crystal  space group  system  observed  theory  remark  result
BiSbTe2  P3m1  neutral Te-on-Sb antisite defect (site 3 of 3), 36-atom supercell, referenced to the pure elements  -  LDA  doubtful  formation energy E_f 0.1 eV
BPS2O2  C2  -  -  PBEsol  -  compression modulus 50 GPa
B11 TiAg  P4/nmm  (100)-oriented surface, 5.7-Å-thick slab  -  LDA  doubtful: it includes the strain energy of another functional's geometry  E_surf 2.0 J m⁻²
hexagonal close-packed strontium  -  -  Sr (Fm-3m): volume = 56.32 Å³/atom (diffraction)  PBE  -  average volume per atom 55 A^3/atom